First-principles data

We ran r²SCAN+D3(BJ)-ATM on Rb$_3$AsS$_4$ [#217] (remark: without LO-TO splitting) and found that its highest zone-center phonon is 381 cm⁻¹.
We ran MACE-MPA-0 (machine-learned potential) on Li2RhGa [F-43m] (remark: without LO-TO splitting) and found that its highest zone-center phonon is 416 cm⁻¹.
When Ti$_2$SiAsTe$_2$ [#115] is calculated with BEEF-vdW (remark: without LO-TO splitting), the highest zone-center phonon is 339 cm⁻¹.
We ran PET-OMat-S (machine-learned potential) on Ti$_3$IrN [#221] (remark: without LO-TO splitting) and found that its highest zone-center phonon is 643 cm⁻¹.
When Hg4Cd2SeTe5 [Cm] is calculated with PET-MAD-S 1.6 (machine-learned potential) (remark: without LO-TO splitting), the highest zone-center phonon is 158 cm⁻¹.
When VMo$_6$Cr [#65] is calculated with SevenNet-0 (machine-learned potential) (remark: without LO-TO splitting), the highest zone-center phonon is 189 cm⁻¹.
When Ga3AlNSb3 [R3m] is calculated with PET-MAD-S 1.6 (machine-learned potential) (remark: without LO-TO splitting), the highest zone-center phonon is 611 cm⁻¹.
We ran MACE-MPA-0 (machine-learned potential) on NbTiN [#129] (remark: without LO-TO splitting) and found that its highest zone-center phonon is 556 cm⁻¹.
When Mn4CdGaC2 [P-6m2] is calculated with MACE-MPA-0 (machine-learned potential) (remark: without LO-TO splitting), the highest zone-center phonon is 519 cm⁻¹.
When La$_3$O [#167] is calculated with MACE-MPA-0 (machine-learned potential) (remark: without LO-TO splitting), the highest zone-center phonon is 214 cm⁻¹.
When CoIrPt$_4$ [#65] is calculated with MACE-MPA-0 (machine-learned potential) (remark: without LO-TO splitting), the highest zone-center phonon is 185 cm⁻¹.
We ran PET-OMat-S (machine-learned potential) on SrPdSb$_3$ [#107] (remark: without LO-TO splitting) and found that its highest zone-center phonon is 154 cm⁻¹.
We ran MACE-MPA-0 (machine-learned potential) on Ag$_2$Sb$_2$MnS$_6$ [#12] (remark: without LO-TO splitting) and found that its highest zone-center phonon is 264 cm⁻¹.
We ran MACE-MPA-0 (machine-learned potential) on Fe$_3$Co$_4$Pt$_3$ [#156] (remark: without LO-TO splitting) and found that its highest zone-center phonon is 253 cm⁻¹.
When IrGe [#194] is calculated with HSE06 (remark: without LO-TO splitting), the highest zone-center phonon is 223 cm⁻¹.
When Ba2AsH [P4/nmm] is calculated with PBEsol (remark: without LO-TO splitting), the highest zone-center phonon is 915 cm⁻¹.
We ran LDA on PdS [#194] ((0001) plane strained biaxially by +2%, remaining dimensions unchanged) (remark: without LO-TO splitting) and found that its highest zone-center phonon is 217 cm⁻¹. In experiments on unstrained PdS (tetragonal PdS, P42/m), the highest zone-centre phonon is 400.1 cm⁻¹ (ceramic, 10 K, Raman scattering).
We ran EAM (force field) on Ti$_2$Co$_3$Mg$_2$ [#160] (remark: doubtful: it relaxed to a cell whose proportions differ from the given one's by over 8%; without LO-TO splitting) and found that its highest zone-center phonon is 308 cm⁻¹.
We ran rev-vdW-DF2 on Nb$_2$SSe$_3$ [#156] (remark: without LO-TO splitting) and found that its highest zone-center phonon is 356 cm⁻¹.
We ran MACE-MPA-0 (machine-learned potential) on Pb2Hg3SSe4 [R3m] (remark: without LO-TO splitting) and found that its highest zone-center phonon is 265 cm⁻¹.
When Cd$_2$Zn$_3$Se$_3$Te$_2$ [#160] is calculated with SevenNet-0 (machine-learned potential) (remark: without LO-TO splitting), the highest zone-center phonon is 197 cm⁻¹.
When SnMg$_7$S$_6$Se$_2$ [#156] is calculated with PET-MAD-S 1.6 (machine-learned potential) (remark: without LO-TO splitting), the highest zone-center phonon is 385 cm⁻¹.
We ran SevenNet-0+D3(BJ) (machine-learned potential) on C22H15Br2O6P [P1] (remark: without LO-TO splitting) and found that its highest zone-center phonon is 3249 cm⁻¹.
When C$_3$H$_6$CrN$_2$O$_6$ [#11] (at a pressure of 1 GPa) is calculated with r²SCAN+rVV10 (remark: without LO-TO splitting), the highest zone-center phonon is 3639 cm⁻¹.
When Cu$_3$PtZn [#15] is calculated with PBEsol (remark: without LO-TO splitting), the highest zone-center phonon is 245 cm⁻¹.
When IrPt$_2$PdSi$_4$ [#6] is calculated with PBEsol (remark: without LO-TO splitting), the highest zone-center phonon is 423 cm⁻¹.
When TlCuBrI [#156] is calculated with WC (remark: without LO-TO splitting), the highest zone-center phonon is 163 cm⁻¹.
We ran PET-MAD-S 1.6+D3(BJ) (machine-learned potential) on CCl$_3$F$_3$Si [#12] (remark: without LO-TO splitting) and found that its highest zone-center phonon is 1129 cm⁻¹.
We ran SevenNet-0 (machine-learned potential) on Zn$_2$SnPbAs$_4$ [#40] (remark: without LO-TO splitting) and found that its highest zone-center phonon is 217 cm⁻¹.
When Fe$_3$Zn$_2$Sn [#164] is calculated with PET-OMat-S (machine-learned potential) (remark: without LO-TO splitting), the highest zone-center phonon is 246 cm⁻¹.
We ran PBEsol on thortveitite (Sc$_2$Si$_2$O$_7$) (remark: without LO-TO splitting) and found that its highest zone-center phonon is 1136 cm⁻¹.
We ran PET-OMat-S (machine-learned potential) on FeMn$_2$PtNi$_4$ [#47] (remark: not the ground state; without LO-TO splitting) and found that its highest zone-center phonon is 276 cm⁻¹.